| Compound | Space group | System | Functional | Volume [Å³ per atom] | experiment |
|---|---|---|---|---|---|
| trigonal Mg1 N2 Sr1 Zn1 | P3̄m1, no. 164 | - | r²SCAN | 13.8 | - |
| tetragonal Sb1 Sr1 Zr1 | P4/nmm, no. 129 | - | r²SCAN | 29.6 | - |
| ZnAlAsTe | R3m | - | r2SCAN+rVV10 | 25.2 | - |
| hexagonal B4 Li1 Nb1 | P6/mmm, no. 191 | - | r²SCAN | 9.3 | - |
| SrNi2Si | R-3m | - | r²SCAN | 18.3 | - |
| monoclinic Ca1 Fe2 Na3 O12 P3 | C2/m, no. 12 | - | r2SCAN+U | 11.6 | - |
| hexagonal Be2 Fe1 | P6̄2m, no. 189 | spin-paired calculation | r²SCAN | 8.7 | Be2 Fe1 (P63/mmc): volume 8.84 Å³/atom (diffraction) |
| LaCr7O12 | Im-3 | - | r²SCAN | 10.1 | - |
| hexagonal B8 Re1 W1 | P6̄m2, no. 187 | - | r²SCAN | 8.1 | - |
| monoclinic F6 N1 O1 P1 | Cc, no. 9 | - | r2SCAN+rVV10 | 11.4 | - |
| orthorhombic SrTcO₃ | - | - | r²SCAN | 12.4 | - |
| tetragonal Ni7 Pd1 | P4/mmm, no. 123 | - | r²SCAN | 11.1 | - |